Task: estimate the r2SCAN meta-GGA result for L12 Ir$_{3}$Nb ([110] axis strained uniaxially by +2%).
Answer: average volume per atom 15 Å³ per atom
Experiment gives unstrained Ir3Nb (Pm-3m) a volume of 14.75 Å³/atom (diffraction).

Task: estimate the r²SCAN+rVV10 result for YCoSi (space group P4/nmm).
Answer: electronic density of states near the Fermi level (within about 0.4 eV) 0.608 states/eV per atom, spin polarization P close to the Fermi level 7.82 % and highest spin moment of any atom 0.122 Bohr magnetons

Q: What does r2SCAN meta-GGA give for PtGaGe (space group F-43m)?
A: The lattice parameter a is 5.968 Å, the calculated density is 10.55 g/cc, the ⟨d$_{NN}$⟩ is 2.584 Å and the average distance from Ga to its 4 nearest neighbors is 2.584 Å.

Task: estimate the HSE06 hybrid DFT result for PbCa$_{3}$F$_{8}$ (space group No. 221).
Answer: highest zone-center phonon frequency of the computed cell 393.9 1/cm and ΔH$_{mix}$ relative to CaF$_{2}$ (Fm-3m) and PbF$_{2}$ (Fm-3m) 19.67 meV per atom

Q: What does DFT (PBEsol) give for PtCu2Al2 (space group P3m1)?
A: The min. optical phonon freq. at Γ (imag. as negative) is 103.5 1/cm.

Q: What does DFT (PBEsol) give for Sc2RuIr (space group P4/mmm) (remark: doubtful)?
A: The electronic density of states near the Fermi level (within about 0.2 eV) is 0.463 states/eV per atom and the Fermi velocity averaged over the Fermi surface is 6.120 10⁵ m/s.

Task: estimate the r2SCAN meta-GGA result for AgHg2ScSe3S (space group Cm, No. 8) (remark: without LO-TO splitting).
Answer: top zone-centre optical mode 333 1/cm

Task: estimate the PET-OMat-S+D3(BJ) (machine-learned potential) result for calcium orthostannate (Ca$_{2}$SnO$_{4}$) (space group No. 55) (under 3 GPa pressure).
Answer: average volume per atom 13 Å³ per atom
Experiment gives Ca2SnO4 (Pbam) at ambient pressure a volume of 13.02 Å³/atom (diffraction).

Task: estimate the PET-OMat-S (machine-learned potential) result for Al$_{3}$P$_{2}$As (space group No. 21).
Answer: average volume per atom 22 Å³ per atom

Q: What does B3PW91 give for NaKTeBr$_{6}$ (space group No. 149)?
A: The calculated minimum direct band gap is 3.726 eV.

Q: What does DFT (PBEsol) give for half-Heusler SnAuSc (under 3 GPa pressure)?
A: The average volume per atom is 21 Å³ per atom.
Experimentally, SnAuSc (F-43m) at ambient pressure has a volume of 22.04 Å³/atom (diffraction).

Task: estimate the HSE06+D3 result for TeBr3 (space group Cm).
Answer: lattice parameter a 6.999 Å, lattice parameter b 12.06 Å, c 7.377 Å, calculated density 4.147 g/cc, ⟨d$_{NN}$⟩ 2.616 Å and angle β between the conventional lattice vectors a and c 109.1 degrees